Computed values

Sc3Ir5B2 [P4/mbm]; r2SCAN meta-GGA (remark: metallic, and in good metals electrons carry most of the heat); Pugh ratio (K/G) 1.89; speed of sound (longitudinal) 5.37 km s⁻¹; v_t 2.99 km s⁻¹; Debye-averaged speed of sound 3.33 km s⁻¹; Debye temp. 412 K; glass limit of κ_lat 1.1 W/mK
Y4Ni2In5 [P2/m]; r2SCAN meta-GGA (remark: metallic, and in good metals electrons carry most of the heat); Pugh ratio (K/G) 2.01; speed of sound (longitudinal) 4.11 km s⁻¹; v_t 2.25 km s⁻¹; Debye-averaged speed of sound 2.50 km s⁻¹; Debye temp. 261 K; glass limit of κ_lat 0.59 W/mK
tetragonal Rb2PdH4 (rubidium palladium hydride) [P42/mnm]; r2SCAN meta-GGA; Pugh ratio (K/G) 2.18; speed of sound (longitudinal) 2.70 km s⁻¹; v_t 1.44 km s⁻¹; Debye-averaged speed of sound 1.61 km s⁻¹; Debye temp. 174 K; glass limit of κ_lat 0.41 W/mK
KFeUS3 [Cmcm]; r2SCAN meta-GGA (remark: metallic, and in good metals electrons carry most of the heat); Pugh ratio (K/G) 2.00; speed of sound (longitudinal) 3.25 km s⁻¹; v_t 1.78 km s⁻¹; Debye-averaged speed of sound 1.99 km s⁻¹; Debye temp. 205 K; glass limit of κ_lat 0.45 W/mK
orthorhombic SrMgAuGa2 intermetallic [Imm2]; r2SCAN meta-GGA (remark: metallic, and in good metals electrons carry most of the heat); Pugh ratio (K/G) 1.94; speed of sound (longitudinal) 3.90 km s⁻¹; v_t 2.15 km s⁻¹; Debye-averaged speed of sound 2.40 km s⁻¹; Debye temp. 255 K; glass limit of κ_lat 0.58 W/mK
orthorhombic La3AgN (lanthanum silver nitride) [Cmcm]; r2SCAN+rVV10 (remark: metallic, and in good metals electrons carry most of the heat); Pugh ratio (K/G) 3.59; speed of sound (longitudinal) 3.34 km s⁻¹; v_t 1.51 km s⁻¹; Debye-averaged speed of sound 1.70 km s⁻¹; Debye temp. 171 K; glass limit of κ_lat 0.41 W/mK
tetragonal Cu2NbAl intermetallic [P4/mmm]; r2SCAN meta-GGA (remark: metallic, and in good metals electrons carry most of the heat); Pugh ratio (K/G) 2.66; speed of sound (longitudinal) 5.70 km s⁻¹; v_t 2.85 km s⁻¹; Debye-averaged speed of sound 3.20 km s⁻¹; Debye temp. 397 K; glass limit of κ_lat 1.1 W/mK
KNaCuSi4O10 [P-1]; r2SCAN meta-GGA; Pugh ratio (K/G) 1.61; speed of sound (longitudinal) 5.56 km s⁻¹; v_t 3.24 km s⁻¹; Debye-averaged speed of sound 3.59 km s⁻¹; Debye temp. 450 K; glass limit of κ_lat 1.2 W/mK
Ag3MgF7 [C2/m]; r2SCAN meta-GGA; Pugh ratio (K/G) 3.05; speed of sound (longitudinal) 4.04 km s⁻¹; v_t 1.93 km s⁻¹; Debye-averaged speed of sound 2.17 km s⁻¹; Debye temp. 272 K; glass limit of κ_lat 0.78 W/mK
Y2Ir3Ga [P63/mmc]; r2SCAN meta-GGA (remark: metallic, and in good metals electrons carry most of the heat); Pugh ratio (K/G) 2.44; speed of sound (longitudinal) 4.61 km s⁻¹; v_t 2.37 km s⁻¹; Debye-averaged speed of sound 2.66 km s⁻¹; Debye temp. 303 K; glass limit of κ_lat 0.76 W/mK
hexagonal Sc2RhAl3 intermetallic [P63/mmc]; r2SCAN meta-GGA (remark: metallic, and in good metals electrons carry most of the heat); Pugh ratio (K/G) 1.38; speed of sound (longitudinal) 7.29 km s⁻¹; v_t 4.43 km s⁻¹; Debye-averaged speed of sound 4.89 km s⁻¹; Debye temp. 565 K; glass limit of κ_lat 1.4 W/mK
tetragonal Zr3Ir intermetallic [I-42m]; r2SCAN meta-GGA (remark: metallic, and in good metals electrons carry most of the heat); Pugh ratio (K/G) 4.59; speed of sound (longitudinal) 4.19 km s⁻¹; v_t 1.72 km s⁻¹; Debye-averaged speed of sound 1.95 km s⁻¹; Debye temp. 211 K; glass limit of κ_lat 0.56 W/mK; vs measured: Debye temperature = 190 K (polycrystal, calorimetric, T^3 term of the low-temperature heat capacity)
TiFeRhAl [F-43m]; r2SCAN meta-GGA; Pugh ratio (K/G) 1.58; speed of sound (longitudinal) 7.25 km s⁻¹; v_t 4.25 km s⁻¹; Debye-averaged speed of sound 4.71 km s⁻¹; Debye temp. 597 K; glass limit of κ_lat 1.6 W/mK
Sr2Ca5Sn3N2 [Cmmm]; r2SCAN meta-GGA (remark: metallic, and in good metals electrons carry most of the heat); Pugh ratio (K/G) 1.27; speed of sound (longitudinal) 4.88 km s⁻¹; v_t 3.02 km s⁻¹; Debye-averaged speed of sound 3.33 km s⁻¹; Debye temp. 337 K; glass limit of κ_lat 0.70 W/mK
rhombohedral Sc4PdCuGa2 intermetallic [R-3m]; r2SCAN meta-GGA (remark: metallic, and in good metals electrons carry most of the heat); Pugh ratio (K/G) 2.55; speed of sound (longitudinal) 5.14 km s⁻¹; v_t 2.61 km s⁻¹; Debye-averaged speed of sound 2.92 km s⁻¹; Debye temp. 331 K; glass limit of κ_lat 0.83 W/mK
monoclinic YP5 (yttrium phosphide) [P21/m]; r2SCAN meta-GGA; Pugh ratio (K/G) 1.52; speed of sound (longitudinal) 6.32 km s⁻¹; v_t 3.74 km s⁻¹; Debye-averaged speed of sound 4.15 km s⁻¹; Debye temp. 451 K; glass limit of κ_lat 1.0 W/mK
orthorhombic Mn3SiC [Cmcm]; r2SCAN meta-GGA (remark: metallic, and in good metals electrons carry most of the heat); Pugh ratio (K/G) 2.05; speed of sound (longitudinal) 7.03 km s⁻¹; v_t 3.82 km s⁻¹; Debye-averaged speed of sound 4.26 km s⁻¹; Debye temp. 572 K; glass limit of κ_lat 1.7 W/mK
SrZn4 [I4/mmm]; r2SCAN meta-GGA (remark: metallic, and in good metals electrons carry most of the heat); Pugh ratio (K/G) 2.33; speed of sound (longitudinal) 3.88 km s⁻¹; v_t 2.03 km s⁻¹; Debye-averaged speed of sound 2.27 km s⁻¹; Debye temp. 249 K; glass limit of κ_lat 0.60 W/mK
tetragonal Ti10VBi5 intermetallic [I422]; r2SCAN meta-GGA (remark: metallic, and in good metals electrons carry most of the heat); Pugh ratio (K/G) 1.82; speed of sound (longitudinal) 4.42 km s⁻¹; v_t 2.49 km s⁻¹; Debye-averaged speed of sound 2.77 km s⁻¹; Debye temp. 307 K; glass limit of κ_lat 0.72 W/mK
rhombohedral NiZrF6 (nickel zirconium fluoride) [R-3]; r2SCAN+U; Pugh ratio (K/G) 0.53; speed of sound (longitudinal) 3.51 km s⁻¹; v_t 2.57 km s⁻¹; Debye-averaged speed of sound 2.77 km s⁻¹; Debye temp. 339 K; glass limit of κ_lat 0.81 W/mK
trigonal Mn2N (manganese nitride) [P-31m]; r2SCAN meta-GGA (remark: metallic, and in good metals electrons carry most of the heat); Pugh ratio (K/G) 1.26; speed of sound (longitudinal) 5.96 km s⁻¹; v_t 3.70 km s⁻¹; Debye-averaged speed of sound 4.08 km s⁻¹; Debye temp. 545 K; glass limit of κ_lat 1.5 W/mK
triclinic C18H20N4O4 [P1]; r2SCAN+rVV10; Pugh ratio (K/G) 2.57; speed of sound (longitudinal) 4.06 km s⁻¹; v_t 2.06 km s⁻¹; Debye-averaged speed of sound 2.31 km s⁻¹; Debye temp. 333 K; glass limit of κ_lat 1.1 W/mK
orthorhombic C12H6N2O4Pb [Pmn21]; r2SCAN+rVV10; Pugh ratio (K/G) 2.96; speed of sound (longitudinal) 4.14 km s⁻¹; v_t 2.00 km s⁻¹; Debye-averaged speed of sound 2.24 km s⁻¹; Debye temp. 307 K; glass limit of κ_lat 0.96 W/mK
tetragonal YCo4Sn2Ge4 (yttrium cobalt tin germanide) [I-42m]; r2SCAN meta-GGA (remark: metallic, and in good metals electrons carry most of the heat); Pugh ratio (K/G) 1.99; speed of sound (longitudinal) 5.30 km s⁻¹; v_t 2.91 km s⁻¹; Debye-averaged speed of sound 3.24 km s⁻¹; Debye temp. 381 K; glass limit of κ_lat 0.96 W/mK